{"compound": "tetragonal Zr2PdSi2", "space_group": "P4/mbm, No. 127", "system": "neutral silicon interstitial (Si_i), calculated in a cell of 40 atoms", "method": "HSE06", "electronic DOS in a window of about ±0.4 eV centered on the Fermi energy [states/eV per atom]": 0.255}
{"compound": "tetragonal Zr2GaSb3", "space_group": "P-4m2, No. 115", "system": "tin substitutional on gallium (SnGa), site fraction 1/4", "method": "rVV10", "ΔE_sub [eV]": 0.4}
{"compound": "tetragonal Pd8CuAuIn6", "space_group": "I4/mmm, No. 139", "method": "SevenNet-l3i5 (machine-learned potential)", "average volume per atom [Å³ per atom]": 17}
{"compound": "tetragonal BaWFeP2", "space_group": "I-4m2, No. 119", "system": "(100) surface plane, slab thickness = 3.8 Å", "method": "r2SCAN", "work function [eV]": 4.0}
{"compound": "Sn6SiO8", "space_group": "F-43m", "system": "Ge substituting for Sn, 16.7% Ge", "method": "HSE06", "calculated largest eigenvalue gap in the neighborhood of the Fermi level [eV]": 2.382, "calculated energy gap between occupied and unoccupied states [eV]": 2.382}
{"compound": "orthorhombic Au4Li2Pd", "space_group": "Immm, No. 71", "method": "r2SCAN+SOC", "electronic DOS in a window of about ±0.4 eV centered on the Fermi energy [states/eV per atom]": 0.296}
{"compound": "ullmannite (NiSbS)", "system": "germanium substitutional on antimony (GeSb), site fraction 1/8", "method": "r2SCAN", "length of lattice vector a [Å]": 5.895, "avg. dopant–NN distance (4 neighbors) [Å]": 2.453, "relative change in volume per atom [%]": -1.802}
{"compound": "cubic TiCu2Ga", "space_group": "Fm-3m, No. 225", "system": "zinc substitutional on copper (ZnCu), site fraction 1/16", "method": "r2SCAN", "ΔE_sub [eV]": 0.5}
{"compound": "cubic Li2RhGa", "space_group": "F-43m, No. 216", "lab value": "volume = 13.72 Å³/atom (diffraction)", "method": "optB88-vdW", "average volume per atom [Å³ per atom]": 13}
{"compound": "monoclinic Cd3PI3", "space_group": "Pm, No. 6", "system": "silver substitutional on cadmium (AgCd) (site 2 of 3), site fraction 1/12", "method": "PBEsol", "calculated largest eigenvalue gap in the neighborhood of the Fermi level [eV]": 1.202, "calculated energy gap between occupied and unoccupied states [eV]": 0.000}
{"compound": "Y5InAl2", "space_group": "Fmmm", "system": "neutral Al-on-Y antisite (4-fold site), 32-atom cell", "method": "r2SCAN", "electronic DOS in a window of about ±0.4 eV centered on the Fermi energy [states/eV per atom]": 0.858}
{"compound": "rhombohedral Ti2NAs", "space_group": "R3m, No. 160", "method": "HISS", "electronic DOS in a window of about ±0.4 eV centered on the Fermi energy [states/eV per atom]": 0.167}